Computed values

rVV10 predicts that C14N2H6TeSe (space group P1) (remark: doubtful: the cell isn't fully relaxed) has an average volume per atom of 12.0 Å3/atom.
In experiments on B2S3 (P21/c), the volume is 20.04 Å³/atom (diffraction). DFT (LDA) gives trigonal B2S3 (space group P3121) an average volume per atom of 16.7 Å3/atom.
MACE-MPA-0 (machine-learned potential) predicts that Ti3N2O (space group C2/m) has an average volume per atom of 9.8 Å3/atom.
MACE-MPA-0+D3(BJ) (machine-learned potential) gives Sb8Se5STe6 (space group Cm) (+1.5% uniaxial strain along [100]) an average volume per atom of 28.7 Å3/atom.